DFT results

| Compound | Space group | System | measured | Theory | Remark | Result |
|---|---|---|---|---|---|---|
| orthorhombic C2HgN2O2 | Cmce, orthorhombic | at a pressure of 4.5 GPa | C2HgN2O2 (Cmce) at ambient pressure: optical gap 4.4 eV (optical measurement) | HSE06+D3 | - | calculated band gap Eg 4.88 eV |
| rhombohedral TiBi2FeO6 | R3, rhombohedral | - | - | PBEsol | - | heat of formation -1.73 eV per atom |
| monoclinic CuRuI6 | C2/m, monoclinic | - | - | r2SCAN+D3(BJ) | - | mass per unit volume 6.000 g/cm³; mean distance to the closest neighbouring atom 2.614 Å; a-axis length 7.077 Å; b lattice parameter 11.28 Å; cell length c 7.049 Å; cell angle beta (conventional cell) 114.3 ° |
| monoclinic Ir2In5 | C2/c, monoclinic | - | - | r2SCAN | - | a-axis length 14.28 Å; b lattice parameter 5.271 Å; cell length c 7.883 Å; mass per unit volume 11.01 g/cm³; mean distance to the closest neighbouring atom 2.724 Å; cell angle beta (conventional cell) 102.9 ° |
| orthorhombic La4NbSe2S | Fmmm, orthorhombic | in the unit cell of La4SbSe2S | - | vdW-DF2 | - | calculated band gap Eg 0.00 eV |
| LiCuHgSnTe4 | I-4 | - | - | PBEsol | - | heat of formation -0.29 eV per atom |
| cubic MnCuZn6 | Fm-3m, cubic | - | - | MACE-MPA-0 (machine-learned potential) | not the ground state | B0 89 GPa |
| Pb2ZrTiO6 | P4/mmm | - | - | WC | - | calculated band gap Eg 1.61 eV |
| tetragonal Ni7Pd9 | I4/mmm, tetragonal | - | - | r2SCAN | - | volume per atom 13.2 Å³/atom |
| rhombohedral PbSrPBr | R3m, rhombohedral | - | - | N12 | - | electron effective mass 0.28 m₀ |
| cubic LaFeO3 | Pm-3m | - | LaFeO3 (Pnma): volume 12.10 Å³/atom (50 K, diffraction) | r2SCAN | - | volume per atom 11.8 Å³/atom |
| rhombohedral HfWCSi | R3m, rhombohedral | at a pressure of 20 GPa | - | r2SCAN | doubtful: the average over energy may be far from the value at the Fermi level itself, and can even change the other way | density of states within about 0.2 eV of the Fermi energy 0.266 states/eV per atom |
| Ga3Al2P4Sb | Cm | - | - | PBEsol | - | electron effective mass 0.36 m₀ |
| tetragonal WCu8 | I4/mmm, tetragonal | - | - | BEEF-vdW | - | density of states within about 0.2 eV of the Fermi energy 0.486 states/eV per atom |
| Al5P4Sb | R3m | - | - | PET-OMat-S (machine-learned potential) | - | G_VRH 39.88 GPa; Young's modulus (Voigt–Reuss–Hill average) 101.0 GPa; c11 127.0 GPa; c12 45.27 GPa; c13 38.65 GPa; c33 150.7 GPa |
| tetragonal Sn3SeTe2 | I4/mmm, tetragonal | at a pressure of 3 GPa | - | r2SCAN | - | a-axis length 4.349 Å; cell length c 18.40 Å; mass per unit volume 6.588 g/cm³; mean distance to the closest neighbouring atom 3.013 Å; mean distance between the tin site and the 6 closest atoms 3.074 Å |
| tetragonal Hf3Co4Ga | P4/mmm, tetragonal | - | - | PET-OMat-S (machine-learned potential) | - | lowest optical phonon frequency at Γ (imaginary shown as negative) 77.53 cm^-1 |
| C15b MgCu4Sn | - | -0.75% strain applied along the [001] axis | - | MACE-MPA-0 (machine-learned potential) | - | volume per atom 14.9 Å³/atom |
| tetragonal Mn2CoPtNi2 | P4mm, tetragonal | - | - | PET-OMat-S (machine-learned potential) | - | volume per atom 12.5 Å³/atom |
| monoclinic SbIn3S4Te2 | Cm, monoclinic | -1.6% strain applied along the [001] axis | - | r2SCAN | - | calculated band gap Eg 1.74 eV |
| cubic Ni7Zn | Fm-3m, cubic | - | - | TM | - | calculated band gap Eg 0.00 eV |
| tetragonal ordered NiIrGe0.5Si0.5 | P4/mmm, tetragonal | - | - | MACE-MPA-0 (machine-learned potential) | without LO-TO splitting | highest Γ-point phonon frequency 354 cm^-1 |
| trigonal SrPbCu2As2 | P-3m1, trigonal | - | - | PBEsol | - | heat of formation -0.41 eV per atom |
| hexagonal MnPt3 | P6_3/mmc, hexagonal | - | - | PET-OMat-S (machine-learned potential) | - | heat of formation -0.32 eV per atom |